{"compound": "Sn2ZrO6", "space_group": "Pmn21", "method": "HSE06", "theoretical direct band gap [eV]": 3.41, "theoretical E_gap with SO coupling [eV]": 3.41}
{"compound": "HgTe", "space_group": "F-43m", "method": "r2SCAN+rVV10", "E_f [eV per atom]": -0.17, "lab value": "formation enthalpy = -7.6 kcal/mol (298 K)"}
{"compound": "Bi2O2Te", "space_group": "I4/mmm", "system": "gap: HSE06", "method": "Meep, on r2SCAN with the gap of HSE06", "best focus (BF) difference between two pitches on the photomask [nm]": 10.8, "image contrast of the mask's dense lines [%]": 93.3}
{"compound": "SnRhZr", "space_group": "F-43m", "method": "r²SCAN", "lowest principal value of ρe-ph at 300 K from the r2SCAN functional [micro-ohm cm]": 108.01, "ratio of the largest to the smallest principal resistivity calculated with r2SCAN": 1.00, "phonon contribution to the resistivity at 77 K (Ziman formula, r2SCAN meta-GGA) [micro-ohm cm]": 19.72, "phonon-limited (1/ρ)(dρ/dT) at T = 300 K from r2SCAN [% per K]": 0.352, "Drude relaxation time at 300 K (r2SCAN) [fs]": 3.4, "plasma energy ħω_p (r2SCAN) [eV]": 3.63}
{"compound": "ordered Sn0.75Ge0.25", "space_group": "Pmc21", "method": "r²SCAN", "net spin moment [Bohr magnetons per atom]": 0.00}
{"compound": "(001)-oriented Ta2Sc5B12 surface", "space_group": "C2/m", "method": "r²SCAN", "specific surface energy [J/m2]": 1.21}
{"compound": "ordered BaSb1.5As0.5", "space_group": "Pm", "method": "r2SCAN+rVV10", "E_f [eV per atom]": -0.91}
{"compound": "HfMgY2O6", "space_group": "P21/c", "method": "r²SCAN", "net spin moment [Bohr magnetons per atom]": 0.00}
{"compound": "BaMg2Bi2", "space_group": "Pnma", "method": "r²SCAN", "atomic volume [Å³/atom]": 33.7, "lab value": "BaMg2Bi2 (P-3m1): volume = 33.63 Å³/atom (diffraction)"}
{"compound": "(02-21)-oriented Pt3Zr surface", "space_group": "R-3m", "method": "r2SCAN+rVV10", "workfunction [eV]": 4.89}
{"compound": "AlY2TeSeBr3Cl2", "space_group": "C2/c", "method": "r²SCAN", "net spin moment [Bohr magnetons per atom]": 0.00}
{"compound": "(0001)-oriented Mo8Hg3Se16 surface", "space_group": "P-3m1", "method": "r2SCAN+rVV10", "specific surface energy [J/m2]": 0.19}
{"compound": "VHfO4", "space_group": "Pca21", "system": "temperature: 300", "method": "Boltzmann equation in r2SCAN+U", "mean fractional phonon linewidth ⟨Γ/ω⟩ at T = 300 K from r²SCAN+U [%]": 2.2, "proportion of κ_lat due to intermode phonon tunnelling at 300 K (Boltzmann transport, r²SCAN+U) [%]": 19.00}
{"compound": "PdAl2", "space_group": "Fm-3m", "method": "LDA", "incompressibility [GPa]": 127}
{"compound": "PbSnGe2Te4", "space_group": "R3m", "method": "HSE06", "theoretical bandgap [eV]": 0.79}
{"compound": "SnTi3O7", "space_group": "P-1", "method": "Meep, on r2SCAN with the gap of HSE06", "flat-lens zone efficiency at λ = 633 nm [%]": 59}